tetragonal Ba4SnP (P4/mmm, #123) / DFT-r2SCAN / unit cell dimension a: 5.682 angstrom / c-axis lattice parameter: 8.036 angstrom / mass density: 4.473 g/cc / mean distance to the closest neighbouring atom: 3.426 angstrom / minimum distance between any two atoms: 3.399 angstrom
Ga8TeSe3S4 (P1) / r²SCAN+D3(BJ) / unit cell dimension a: 3.712 angstrom / b-axis lattice constant: 6.410 angstrom / c-axis lattice parameter: 16.50 angstrom
monoclinic KB3H8 (P21/m, #11), substitutional Zn impurity at the B site (4-fold site), 16.7% Zn / DFT-PBEsol / unit cell dimension a: 4.811 angstrom / b-axis lattice constant: 7.805 angstrom / c-axis lattice parameter: 6.557 angstrom / average distance from the impurity site to the 2 nearest atoms: 1.623 angstrom / relative change in volume per atom: 8.065 %
triclinic Ag2CdZn3Ga2S8 (P1, #1) / DFT-PBEsol / unit cell dimension a: 6.374 angstrom / b-axis lattice constant: 6.645 angstrom / c-axis lattice parameter: 7.826 angstrom
monoclinic CdHg6Te7 (Cm, #8), substitutional Bi impurity at the Te site (site 2 of 7), 1 in 21 / DFT-r2SCAN / unit cell dimension a: 15.46 angstrom / b-axis lattice constant: 4.630 angstrom / c-axis lattice parameter: 13.98 angstrom / average distance from the impurity site to the 4 nearest atoms: 2.828 angstrom / relative change in volume per atom: 0.187 %
Cr2NbMoN4 (P3m1), C substituting for N (next to 3 Cr and 3 Nb), 1 in 16 / DFT-r2SCAN / unit cell dimension a: 2.803 angstrom / c-axis lattice parameter: 10.88 angstrom / average distance from the impurity site to the 6 nearest atoms: 2.133 angstrom / relative change in volume per atom: 0.273 %
rhombohedral La4Ni3Pb4 (R3, #146), substitutional Sr impurity at the La site (7-fold site), 1 in 12 / DFT-r2SCAN / unit cell dimension a: 9.827 angstrom / c-axis lattice parameter: 10.48 angstrom / average distance from the impurity site to the 7 nearest atoms: 3.266 angstrom / relative change in volume per atom: 0.165 %
C15 TaV2 (Fd-3m), Mn substituting for Ta, 1 in 8 / DFT-r2SCAN / unit cell dimension a: 7.083 angstrom / average distance from the impurity site to the 16 nearest atoms: 2.967 angstrom / relative change in volume per atom: -0.798 %
orthorhombic Ba2In3Ga4Sn (C222, #21) / DFT-r2SCAN / unit cell dimension a: 6.893 angstrom / b-axis lattice constant: 6.904 angstrom / c-axis lattice parameter: 11.16 angstrom
In3AlP3Sb (Pm) / DFT-r2SCAN / unit cell dimension a: 7.288 angstrom / b-axis lattice constant: 4.202 angstrom / c-axis lattice parameter: 7.335 angstrom
CdSe (Fm-3m), Co substituting for Cd, 1 in 16 / DFT-r2SCAN / unit cell dimension a: 5.668 angstrom / average distance from the impurity site to the 6 nearest atoms: 2.500 angstrom / relative change in volume per atom: -1.228 %
monoclinic PtInF6 (C2/m, #12) / r²SCAN+D3(BJ) / unit cell dimension a: 5.329 angstrom / b-axis lattice constant: 8.177 angstrom / c-axis lattice parameter: 5.296 angstrom / mass density: 6.298 g/cc / mean distance to the closest neighbouring atom: 2.006 angstrom / average distance between Pt and its 6 nearest neighbours: 2.059 angstrom
Mg2Si2PAs3 (C2) / DFT-r2SCAN / unit cell dimension a: 12.01 angstrom / b-axis lattice constant: 5.888 angstrom / c-axis lattice parameter: 5.851 angstrom
stannite Cu2CdSnSe4 (I-42m, #121) / DFT-r2SCAN / unit cell dimension a: 5.856 angstrom / c-axis lattice parameter: 11.47 angstrom; vs experiment: a = 5.834, c = 11.404 Å (experimental column)
rock-salt InP (Fm-3m, #225), substitutional Al impurity at the In site, 1 in 16 / DFT-r2SCAN / unit cell dimension a: 5.468 angstrom / average distance from the impurity site to the 6 nearest atoms: 2.596 angstrom / relative change in volume per atom: -1.302 %
rhombohedral Hf2WTiC4 (R3m, #160), substitutional P impurity at the C site (next to 3 Hf and 3 W), 1 in 16 / DFT-r2SCAN / unit cell dimension a: 3.219 angstrom / c-axis lattice parameter: 31.24 angstrom / average distance from the impurity site to the 6 nearest atoms: 2.457 angstrom / relative change in volume per atom: 3.304 %